DFT results

monoclinic InSe (space group C2/m), nanosheet, 2 layers thick; LDA; electron affinity 4.25 eV; vs experiment: InSe (layered, R3m): electron affinity = 4.45 eV (few layers)
rock-salt TiC (space group Fm3̄m), (001)-oriented surface, 12.9 Å thin film; WC; DOS within ~0.2 eV of E_F 0.136 states/eV per atom
YScIn₂N₄ (space group Cm); PBE; enthalpy of formation -0.73 eV per atom
RuNiAgAl2 (space group I4mm), neutral Al-on-Ag antisite, 25-atom cell, from the pure elements; r2SCAN (remark: doubtful: it includes the strain energy of another functional's geometry); defect formation energy -1.88 eV
TaSSe (space group P6₃mc), neutral H in an interstitial position (Hᵢ), 24-atom simulation cell; PBE+D3(BJ); maximum host-atom displacement 0.133 Å
Li₂MgMn₃O₈ (space group R3̄m); PBE0; calculated width of the largest electronic gap close to E_F 4.216 eV; calculated E_gap (HOMO-LUMO) 4.216 eV; largest single-site spin moment (m_max) 2.687 μB; vs experiment: Li2MgMn3O8 (cation-ordered cubic spinel, P4332): ordered moment = 3 μB (powder, for Mn, 1.8 K, SQUID magnetisation isotherm up to 7 T)
LuNi₂B₂C (space group I4/mmm), (100)-oriented surface, 8.7 Å thin film; PBEsol; calculated band gap E_g 0.00 eV; vs experiment: bulk LuNi2B2C (I4/mmm): band gap = 0 eV (a metal, no gap)
Te (space group Pm3̄m); PBE; atomic volume 32.5 Å³/atom; vs experiment: Te (P3221): volume = 33.77 Å³/atom (diffraction)
ordered Mg₀.₅Cd₀.₅I₂ (space group C2/m), nanosheet, 2 layers thick; LDA; electron affinity 4.33 eV
ordered CaSe₀.₅S₀.₅ (space group P4/mmm); PBE; calculated band gap E_g 2.24 eV
ordered InBr₀.₅I₀.₅ (space group Amm2); HSE06@PBE; calculated width of the largest electronic gap close to E_F 1.720 eV; calculated E_gap (HOMO-LUMO) 1.720 eV
PtNi2 (space group Immm), (001) surface, 15.5 Å film; PBEsol; DOS within ~0.2 eV of E_F 1.601 states/eV per atom; near-E_F spin polarization -65.06 %; largest single-site spin moment (m_max) 0.827 μB
HgCd₂S₂Se (space group P3m1), (112̄0)-oriented surface, 6.3 Å thin film; HSE06+D3(BJ); calculated lowest direct bandgap 2.271 eV
TiCrO4 (space group Cmmm), (010) surface, 9.7 Å film; PBE; DOS within ~0.2 eV of E_F 0.331 states/eV per atom; near-E_F spin polarization 100 %; largest single-site spin moment (m_max) 2.411 μB
TlCl (space group Fm3̄m), I at the Cl position (I_Cl), site fraction 1/16; PBE; calculated width of the largest electronic gap close to E_F 2.426 eV; calculated E_gap (HOMO-LUMO) 2.426 eV; vs experiment: undoped TlCl (cubic, Pm-3m): band gap = 3.2 eV
α-PbO (space group P4/nmm); rev-vdW-DF2; lattice parameter along the a axis 4.033 Å; lattice parameter c 5.043 Å; calculated density 9.040 g/cm3; mean distance to the closest neighbouring atom 2.341 Å; average distance from Pb to its 4 nearest neighbors 2.341 Å; vs experiment: a = 3.98, c = 5.02 Å (tetragonal), density = 9.13 g/cm³ (α)
Tl₂CdGeTe₄ (space group I4̄2m), (100)-oriented surface, 12.5 Å thin film; r2SCAN; electron affinity 4.45 eV
Ag (space group Fm-3m); SCC-DFTB (tight binding); DOS within ~0.4 eV of E_F 0.377 states/eV per atom
Li4NF (space group I41/a), O substituting for N, 1 in 8; PBE (remark: doubtful); M_tot per cell 0.246 μB; largest single-site spin moment (m_max) 0.002 μB
ordered Cd₀.₅Hg₀.₅Te (space group P4̄m2); PET-MAD-S 1.6 (machine-learned potential); polycrystalline shear modulus in the Voigt-Reuss-Hill approximation 9.24 GPa; E_Hill 25.64 GPa; mixing enthalpy with respect to F4̄3m CdTe and F4̄3m HgTe 0.950 meV per atom; isotropic Poisson ratio (VRH) 0.388; longitudinal wave velocity of the polycrystalline aggregate 2.749 km s⁻¹; polycrystalline transverse sound velocity 1.177 km s⁻¹
YAl₃P₂N₂ (space group Cm); PBEsol; calculated band gap E_g 0.70 eV
Sb₂Se₂Te, nanosheet; LDA (remark: doubtful); electron affinity 4.46 eV
ordered In₀.₅Ga₀.₅Se (space group R3m), nanosheet, 4 layers thick; PBE+D3(BJ); mean distance to the closest neighbouring atom 2.573 Å; height difference Δz between the highest and lowest atoms 29.57 Å; average interlayer spacing 8.148 Å
ordered Sn₀.₅Ge₀.₅Se (space group P2₁/m); rev-vdW-DF2; atomic volume 25.6 Å³/atom
TiW (space group Cmmm), (100)-oriented surface, 4.7 Å thin film; EAM (force field); surface formation energy 2.26 J m⁻²
hexagonal GaP, (112̄0)-oriented surface, 7.8 Å thin film; HSE06@PBE; calculated band gap E_g 2.44 eV; vs experiment: GaP (P63mc): band gap = 2.19 eV (nanostructure, film, 10 K, photoluminescence excitation)
PtPdZn₂ (space group Cmcm), (110)-oriented surface, 10.4 Å thin film; PBEsol (remark: doubtful); DOS within ~0.2 eV of E_F 0.345 states/eV per atom
alpha-Si₃N₄, C at the N position (C_N) (site 2 of 4), site fraction 1/16; PBE (remark: doubtful); M_tot per cell 0.500 μB; largest single-site spin moment (m_max) 0.116 μB
ZrSiO4 (space group I-4m2), (100) surface, 7.4 Å film; r2SCAN; electron affinity 2.34 eV
Cd2ZnTe3 (space group I-4m2), (100) surface, 9.0 Å film; revPBE+D3(BJ); calculated band gap E_g 1.86 eV
ordered Cs₀.₅Na₀.₅Cl (space group R3̄m), (112̄0)-oriented surface, 4.4 Å thin film; PET-MAD-S 1.6 (machine-learned potential); surface formation energy 0.16 J m⁻²
LiBiCl₂Br₂ (space group Cmmm); PBE0@PBE; calculated lowest direct bandgap 4.487 eV